Simulation summary

Within N12-SX, Hf2GaAs3 [P-4m2] is found to have a calculated band gap of 0.00 eV.
Sc₄TiNbIn₆ [I4/mmm] was studied in PBEsol+SOC, where its calculated band gap equals 0.00 eV.
ordered RbCl₀.₂₅Br₀.₇₅ [Pm-3m] was studied in DD-r²SCANH, where its calculated band gap equals 7.72 eV.
CoTeI [Pmmn] was studied in PBEsol+DMFT, where its calculated band gap equals 0.00 eV.
Within evGW0@PBEsol, Sr₂H₄SeS₃ [Cm] (-2% [001] uniaxial strain) is found to have a calculated band gap of 5.40 eV.
Ag₂HgSnSTe₃ [Cm] was studied in r²SCANh (remark: doubtful), where its calculated band gap equals 0.46 eV.
Within r2SCAN, Ca₃MnCuO₅ [Imm2] is found to have a calculated band gap of 0.00 eV.
FeC₄O₄ [Ibam] was studied in r²SCAN+rVV10, where its calculated band gap equals 2.40 eV.
Within HSE12, NbCu3 [Pm-3m] is found to have a calculated band gap of 0.00 eV.
Within vdW-DF-cx, Ba₂SeF₂ [I4/mmm] is found to have a calculated band gap of 2.92 eV.
Mg₂Hg₂Se₃Te [P3m1] (+1% biaxial strain parallel to (0001)) was studied in evGW@r²SCAN, where its calculated band gap equals 0.82 eV.
zinc-blende MgSe [F-43m] (biaxially strained by +3% in the (001) plane, cell otherwise fixed) was studied in HSE06, where its calculated band gap equals 3.29 eV. When unstrained MgSe (zinc blende, F-43m) is measured, the band gap is 4.05 eV (300 K).
Within HSE06, Mg2PtAg [Pmmm] is found to have a calculated band gap of 0.00 eV.
ordered Mg₀.₅Zn₀.₅Se [P3m1] (under uniaxial strain of -3% in the [0001] direction, other dimensions fixed) was studied in r2SCAN, where its calculated band gap equals 2.25 eV.
Within r2SCAN, YMoN₃ [Cmcm] is found to have a calculated band gap of 0.94 eV.
3R-MoTe₂ (+1.5% biaxial strain parallel to (0001)) was studied in GW (G0W0 from r²SCAN), where its calculated band gap equals 0.97 eV. Measurements on unstrained MoTe2 (phase not stated) find a band gap of 1.0 eV (bulk).
Within PBEsol+D3(BJ), MgS [P6₃mc] is found to have a calculated band gap of 3.29 eV.
Within r²SCAN+SOC, Zn₂CdGe₃As₆ [C2] is found to have a calculated band gap of 0.00 eV.
Within r²SCAN+SOC, YGe [P2₁/m] is found to have a calculated band gap of 0.00 eV. Experimentally, YGe (Cmcm) has a band gap of 0 eV (metallic, no gap).
perovskite KZnF3 [Pm-3m] (+1.5% biaxial strain in the (001) plane) was studied in GW (G0W0 from r²SCAN), where its calculated band gap equals 7.80 eV.
Within evGW0@PBEsol, BeO [Fm-3m] is found to have a calculated band gap of 11.16 eV. Measurements on BeO (wurtzite, P63mc) find a band gap of 10.5 eV (approximate value).
MgBe₄S₂Se₃ [R3m] was studied in DD-r²SCANH, where its calculated band gap equals 4.18 eV.
Pb3ZrTi2O9 [P4mm] was studied in HISS, where its calculated band gap equals 3.55 eV.
Within LDA (VWN), Sn₂PtS₆ [P-3m1] (lattice parameters set to Sn₂PtSe₆ values) is found to have a calculated band gap of 0.52 eV.
Within HSE06, Mg₄SSeTe₂ [P3m1] is found to have a calculated band gap of 2.61 eV.
Within PBEsol, Sr₂CoAuO [P4/mmm] is found to have a calculated band gap of 0.00 eV.
Within PBEsol, Zr₂Ag [Immm] is found to have a calculated band gap of 0.00 eV.
Within HISS, ZrNbTi₂Si₄ [Pm] is found to have a calculated band gap of 0.00 eV.
Within HSE06, Sc₂S₃ [C2/m] (-1.5% [010] uniaxial strain) is found to have a calculated band gap of 2.03 eV. As measured, Sc2S3 (Fddd) has an optical gap of 2.53 eV (at an unstated temperature, by diffuse reflectance, on a powder).
Within OFR2, NbMo₂Se₂Te₄ [P3m1] (4.5 GPa) is found to have a calculated band gap of 0.00 eV.
Within HISS, LaLuCu2O2Se2 [P4mm] (on the lattice of LaLuCu2O2Te2) is found to have a calculated band gap of 2.08 eV.
anti-K2NiF4-type Ca₄As₂O was studied in GW (G0W0 from r²SCAN), where its calculated band gap equals 2.48 eV.